DFT results

chalcopyrite CdSiAs2 in I-42d was studied in HSEsol, where its high-frequency dielectric constant ε$_∞$ equals 10.68, its lowest zone-center optical phonon frequency equals 52 1/cm and its frequency of the highest optical mode at the Γ point (LO–TO splitting included) equals 417 1/cm. Experiment gives CdSiAs2 (I-42d) an electronic permittivity of 11.6 (in the basal plane).
Within r²SCAN, LiMnTiO4 in C2/c is found to have a bulk elastic modulus of 125 GPa.
Within r²SCAN, a (102)-oriented surface of Ga$_4$SnSb$_2$Se in I$\bar{4}$2m is found to have a γ$_{surf}$ of 0.55 J m-2.
Within r²SCANh, Ca$_5$(BO$_3$)$_3$F in Cm is found to have a computed band gap of 5.78 eV.
double perovskite Ca$_2$ScNbO$_6$ was studied in Boltzmann equation in r²SCAN, where its ratio of coherence conductivity κ$_c$ to total lattice thermal conductivity κ$_L$ at room temperature (BTE with the r2SCAN functional) equals 14.44 %, its anisotropy factor κ$_{lat}$(max)/κ$_{lat}$(min) at room temperature from the BTE with the r2SCAN meta-GGA equals 1.11, its κ$_{lat}$ along the lowest-conductivity axis (T = 300 K, r²SCAN) equals 4.73 W/(m·K), its mean phonon Γ/ω at room temperature (r2SCAN BTE) equals 2.38 % and its directionally averaged lattice thermal conductivity κ$_L$ at room temperature from the r2SCAN phonon BTE equals 4.99 W/(m·K).
erbium nickel germanide (ErNi2Ge2) in I4/mmm was studied in r²SCAN, where its electron mean free path–resistivity product λρ_0 equals 10.9 10⁻¹⁶ Ω m², its ρ × λ (best axis) equals 8.8 10⁻¹⁶ Ω m², its ρλ along the worst axis equals 12.4 10⁻¹⁶ Ω m² and its transport spin polarization (negative if minority spins dominate) equals 0.00 %.
Pb6WO6(BO3)2 in Cmcm was studied in r²SCAN+rVV10, where its net magnetic moment μ equals 0.00 μB/atom.
Within strained cells' stresses (r²SCAN), In3GaN4 in Cm is found to have a longitudinal elastic constant c$_l$ (input to AMSET) of 237 GPa.
Within r²SCAN+rVV10, Al4Te3S in P63mc is found to have a mass density of 3.77 g/cm3, an E$_{hull}$ (compound itself excluded from the hull) of 76 meV/atom and a cohesion energy of 3.72 eV/atom.
Within G0W0@r²SCAN, P in P$\bar{3}$m1 is found to have an onset energy of fast electron-initiated impact ionization (G0W0) of 5.22 eV, a computed G₀W₀ QP energy gap taken as input to the ionization rates of 1.08 eV, a G0W0 onset energy for rapid impact ionization by hot holes of 4.8 eV and a G0W0 electron lifetime at 15 eV above the CBM of 0.48 fs. Experiment gives P (orthorhombic layered black phosphorus, Cmce) a band gap of 0.3 eV (electrical measurements).
CaPb$_2$O$_3$ in Pnma was studied in r²SCAN, where its r2SCAN Boltzmann-transport lattice thermal conductivity κ$_l$ along the best-conducting direction at room temperature equals 7.18 W/(m·K).
Within HSE, Ag$_2$SiO$_3$ in Cmc2$_1$ is found to have a computed band gap of 1.73 eV.
Within r²SCAN, Hf6Co16Si7 in Fm-3m is found to have a mean atomic volume of 12.4 Å3/atom.
Within HSE, Na4WO5 in P-1 is found to have a computed E$_g$ (direct) of 5.07 eV.
Within vdW-DF-cx, RbTe in P6$_3$/mmc is found to have a mean atomic volume of 45.0 Å3/atom.
ThMnSi2 in Cmcm was studied in r²SCAN, where its mass density equals 7.72 g/cm3, its E$_{hull}$ (compound itself excluded from the hull) equals 5 meV/atom, its cohesion energy equals 5.25 eV/atom and its total density of states (TDOS) at E$_F$ equals 0.60 per eV per atom.
GaSiTe$_3$ in P$\bar{3}$1m was studied in Boltzmann equation in r²SCAN+rVV10, where its ratio of coherence conductivity κ$_c$ to total lattice thermal conductivity κ$_L$ at room temperature (BTE with the r2SCAN functional) equals 11.31 %, its anisotropy factor κ$_{lat}$(max)/κ$_{lat}$(min) at room temperature from the BTE with the r2SCAN meta-GGA equals 2.05, its lattice thermal conductivity along the least conductive direction at room temperature (dispersion-corrected r2SCAN) equals 0.74 W/(m·K), its r2SCAN+vdW average phonon linewidth-to-frequency ratio at room temperature equals 4.9 % and its directionally averaged lattice thermal conductivity κ$_L$ at room temperature from the r2SCAN phonon BTE equals 1.25 W/(m·K).
beta-CrPO$_4$ in Cmcm was studied in r²SCAN+U, where its modulus of rigidity equals 89 GPa and its Young's modulus of elasticity equals 219 GPa.
V3CP in Cmcm was studied in r²SCAN, where its phonon-limited resistivity at room temperature along the most conductive direction (r2SCAN) equals 35.17 micro-ohm cm.
Within r²SCAN+rVV10, a (010)-oriented surface of TlEr$_3$Te$_2$ in Immm is found to have a work function of 3.56 eV.
Within r²SCAN, BiMg$_2$O$_2$(PO$_4$) in Pnma is found to have an E$_{form}$ of -2.50 eV/atom.
NaFe$_4$As$_{12}$ in Im$\bar{3}$ was studied in r²SCAN, where its mean atomic volume equals 17.0 Å3/atom.
ordered AgIn$_{0.5}$Ga$_{0.5}$TeSe in C2 was studied in r²SCAN, where its electronic part of the relative permittivity at the r²SCAN level equals 8.92.
Within r²SCAN+rVV10, HfBeSi in P6$_3$/mmc is found to have a modulus of rigidity of 129 GPa and a Young's modulus of elasticity of 303 GPa.